DFT results

Pd2Sn3 (P63/mmc), (0001) surface, 6.5 Å film by PBEsol => average DOS within approximately ±0.2 eV of the Fermi level 0.510 states/eV per atom
Co$_{21}$NiPt$_{2}$ (#71) by PBEsol => V/N 10.9 Å³/atom
La4As2TeS (Imma), (110) surface, 15.3 Å film by HISS (remark: doubtful: it includes the strain energy of another functional's geometry) => surface energy γ 0.56 J m⁻²
Cs2AgAs (Cmcm) by SCAN => orientationally averaged effective hole mass (harmonic average) 1.256 m_e
WTi$_{3}$Mo$_{2}$C$_{6}$ (#12), neutral vacant carbon site (VC) (next to 1 Mo, 3 Ti and 2 W), supercell of 36 atoms by r2SCAN+SOC => average DOS within approximately ±0.4 eV of the Fermi level 0.353 states/eV per atom
LaAl4 (I4/mmm), neutral Al vacancy (4-fold site), 25-atom cell, La-rich by r2SCAN => E$_{form}$ 0.14 eV
Mg$_{5}$Rh$_{6}$Cu (#12), iron atom occupying a rhodium lattice site (FeRh) (next to 2 Cu, 6 Mg and 6 Rh), sublattice concentration 1/12 by r2SCAN+rVV10 => energy of substitution 0.57 eV
Pb$_{7}$SnSe$_{8}$ (#2), neutral vacant selenium site (VSe) (site 3 of 4), supercell of 32 atoms by PBEsol => theoretical energy of the lowest unoccupied state relative to the highest occupied state 0.000 eV
AcCoOsO6 (P312) by r2SCAN+rVV10 => average DOS within approximately ±0.4 eV of the Fermi level 0.299 states/eV per atom, spin polarization ratio near the Fermi energy 97.45 %, largest local magnetic moment (spin contribution) 1.126 Bohr magnetons
Ga$_{2}$Al$_{3}$P$_{5}$ (#5), (100) surface plane, 8.6 Å thick film by PBEsol => VBM depth below vacuum 5.21 eV
SbN$_{2}$Te$_{2}$ (#2) by r2SCAN+D3(BJ) => lattice parameter a 4.086 Å, unit-cell edge length b 4.086 Å, c-axis lattice parameter 10.57 Å
La$_{2}$Pt$_{3}$AgSn$_{4}$ (#115), neutral vacant tin site (VSn) (site 1 of 3), pure-element reservoirs, 30-atom supercell by PET-OMAD-S (machine-learned potential) => E$_{form}$ 1.98 eV
Ni$_{3}$Cu (#166), (11-20) surface plane, 4.9 Å thick film by MEAM (force field) => surface energy γ 1.83 J m⁻²
Sr$_{5}$N$_{2}$S$_{2}$ (#12), (010) surface plane, 9.7 Å thick film by LDA (remark: doubtful: it includes the strain energy of another functional's geometry) => surface energy γ 0.71 J m⁻²
BaRu$_{2}$O$_{6}$ (#55) by PBEsol+DMFT => maximum long-time d-shell magnetic moment in the paramagnetic phase 0.530 Bohr magnetons, highest instantaneous on-site magnetic moment of the d electrons 1.763 Bohr magnetons, quasiparticle mass renormalization 1.469
LaIr2GeSi (I4mm), (100) surface, 12.4 Å film by HISS => average DOS within approximately ±0.2 eV of the Fermi level 0.240 states/eV per atom
Ba$_{3}$In$_{4}$Ge$_{2}$ (#12) by PET-OMat-S (machine-learned potential) => ΔH$_{f}$ -0.47 eV/atom
In$_{2}$GaAlAs$_{4}$ (#160), neutral antisite aluminum on the indium sublattice (AlIn) (site 1 of 2), pure-element reservoirs, 32-atom supercell by PBEsol => E$_{form}$ -0.54 eV
VPtS$_{2}$Se$_{2}$ (#12), 2D sheet, 2 monolayers by HSE06+D3(BJ) => theoretical energy band gap 0.00 eV
fluorite-type neptunium dihydride by PBEsol+SOC (remark: not the ground state; doubtful: differences from other cells or methods may come from unequal k-meshes, smearings or other settings) => average DOS within approximately ±0.2 eV of the Fermi level 1.442 states/eV per atom, largest local magnetic moment (spin contribution) 3.148 Bohr magnetons, maximum absolute site-resolved orbital moment m$_{orb}$ 2.874 Bohr magnetons
RuIr$_{8}$, thin film exposing the (110) face, film thickness ~12 Å, {100}-oriented with respect to the parent cubic axes by PBEsol => average DOS within approximately ±0.2 eV of the Fermi level 0.980 states/eV per atom
Ag$_{5}$Sn (#155), lead atom occupying a tin lattice site (PbSn), dopant: Pb, 25% by HSE06 => average DOS within approximately ±0.4 eV of the Fermi level 0.255 states/eV per atom
Li$_{2}$SiS$_{3}$ (#9) by PBEsol => V/N 19.1 Å³/atom
oP10-chromium tetraboride by r2SCAN+rVV10 => V/N 7.3 Å³/atom [measured: CrB4 (Immm): volume = 7.48 Å³/atom (293 K, diffraction)]